- TiSn2Se6 (No. 148), two-dimensional crystal, 2 layers thick: LDA (remark: doubtful: the cells may differ in a second way, such as a distortion that only some of them made, so their differences needn't come from the stated change) DOS within ~0.2 eV of EF 0.334 states/eV per atom
- Li4Cd2SiGeO8 (Pm): PBEsol ρ_calc 4.423 g/cm3, mean NN distance 1.824 Å, unit-cell parameter a 5.101 Å, unit-cell parameter b 6.534 Å, cell length c 5.421 Å, interaxial angle β in the conventional cell 90.17 deg
- Co2FeAl (Fm-3m): LDA (remark: doubtful) DOS within ~0.2 eV of EF 0.357 states/eV per atom, spin polarization ratio near the Fermi energy 27.38 %
- KLaRu2O6 (No. 38), tantalum substituting for ruthenium, 1 out of 6: PBE0 theoretical widest DOS gap near the Fermi level EF 1.191 eV, theoretical E_gap (HOMO-LUMO) 1.191 eV, maximum atom-resolved spin moment 1.164 Bohr magnetons
- PbBrI (No. 156), two-dimensional crystal, 4 layers thick: rev-vdW-DF2 cleavage energy 0.20 J m⁻²
- zinc-blende ZnS (F-43m), neutral Zn vacancy, 32-atom cell: PBEsol+D3(BJ) (remark: doubtful: the moment doesn't fit the electron count, so bands are partly filled on this k-mesh) total magnetic moment per cell 0.888 Bohr magnetons, maximum atom-resolved spin moment 0.138 Bohr magnetons
- SnSiO4 (Cmmm), (010) surface, 12.9 Å film: WC CBM depth below vacuum 5.80 eV
- MoSTe, two-dimensional crystal: PBE unit-cell parameter a 3.362 Å, height difference Δz between the highest and lowest atoms 3.375 Å
- Sb4S3Te3 (Cm), sheet, 1 layer: HSE06@PBE (remark: doubtful) ionisation energy 5.27 eV
- TaMoS4, sheet: LDA theoretical energy band gap 0.00 eV
- CuAu-ordered Ga2AsSb (No. 115), neutral vacant antimony site, 32-atom cell, chemical potentials of the pure elements: PBE defect formation energy 2.32 eV
- tetragonal silver indium sulfide: r2SCAN theoretical energy band gap 0.81 eV; vs experimental value: band gap = 1.9 eV (chalcopyrite, 298 K, low-temperature form)
- InAlAs2 (No. 1), neutral vacant indium site (site 2 of 3), 24-atom cell, chemical potentials of the pure elements: PBEsol defect formation energy 3.11 eV
- zabuyelite (lithium carbonate): MACE-MPA-0 (machine-learned potential) E_f -2.05 eV per atom; vs experimental value: formation enthalpy = -1200 kJ/mol (thermochemical compilation)
- GeBi2Te4 (No. 166): optB88-vdW (remark: doubtful: it includes the strain energy of another functional's geometry) E_f -0.20 eV per atom; vs experimental value: formation enthalpy = -114 kJ/mol
- PtSSe (No. 156), aluminum substituting for platinum (next to 6 Se), 1 out of 8: HSE06 (remark: doubtful) total magnetic moment per cell 0.500 Bohr magnetons, maximum atom-resolved spin moment 0.054 Bohr magnetons
- silver iodide (No. 216): PET-MAD-S 1.6+D3(BJ) (machine-learned potential) cell volume per atom 34.7 Å³ per atom; vs experimental value: volume = 34.31 Å³/atom (diffraction)
- Ga2NP (R3m): SevenNet-0 (machine-learned potential) cell volume per atom 16.7 Å³ per atom
- BPS4 (I222), Ge substituting for P, 16.7% Ge: PBE theoretical widest DOS gap near the Fermi level EF 1.593 eV, theoretical E_gap (HOMO-LUMO) 0.000 eV; vs experimental value: undoped BPS4 (alloy, Ibam): band gap = 3.3 eV (UV-vis-NIR spectroscopy)
- Hf4Tl2Sn (No. 65): SCAN (remark: doubtful: it includes the strain energy of another functional's geometry) mixing energy relative to Hf4Tl3 and Hf4Sn3 in the P6/mmm structure -15.67 meV atom⁻¹
- Li2TaNbO6 (No. 146): MACE-MPA-0+D3(BJ) (machine-learned potential) cell volume per atom 10.7 Å³ per atom
- beta-silicon nitride (No. 176), gallium substituting for silicon, 16.7% Ga doping: HSE06 theoretical widest DOS gap near the Fermi level EF 5.038 eV, theoretical E_gap (HOMO-LUMO) 0.000 eV; vs experimental value: undoped Si3N4 (amorphous): band gap = 5.0 eV (298 K)
- Si8O15N (No. 5): PBE theoretical widest DOS gap near the Fermi level EF 3.951 eV, theoretical E_gap (HOMO-LUMO) 0.812 eV
- rutile-type rhodium dioxide, (001)-oriented surface, 7.8 Å thick layer: PBE vacuum work function 5.47 eV
- TiSnSe4 (No. 164): LDA elastic tensor component C33 40.06 GPa, elastic tensor component C44 10.22 GPa, Poisson's ratio from the Hill-averaged bulk and shear moduli 0.269
- TiWCu4 (No. 216): PBE DOS within ~0.4 eV of EF 1.132 states/eV per atom, spin polarization ratio near the Fermi energy -10.67 %, maximum atom-resolved spin moment 0.650 Bohr magnetons
- hexagonal close-packed lutetium, (0001)-oriented surface, 10.7 Å thick layer: PBE specific surface energy 1.17 J m⁻²
- ScYO3 (No. 12), (100)-oriented surface, 5.8 Å thick layer: RPBE CBM depth below vacuum 1.85 eV
- zinc blende silicon carbide, (110)-oriented surface, 6.2 Å slab, dangling bonds saturated with H: HSE06 ionisation energy 5.82 eV
- PtPdSi2 (No. 99), arsenic substituting for silicon (next to 4 Pd and 2 Pt), 1 out of 16: PBEsol (remark: doubtful: it includes the strain energy of another functional's geometry) substitution energy 1.27 eV
- 2H-SnS2 (P-3m1), sheet, 4 layers: r2SCAN+rVV10 theoretical direct gap Eg,dir 2.011 eV; vs experimental value: bulk SnS2 (P-3m1): smallest direct gap = 2.88 eV (optical measurement)
- NaTl (Fd-3m), (001) surface, 13.4 Å film: r2SCAN+SOC vacuum work function 3.02 eV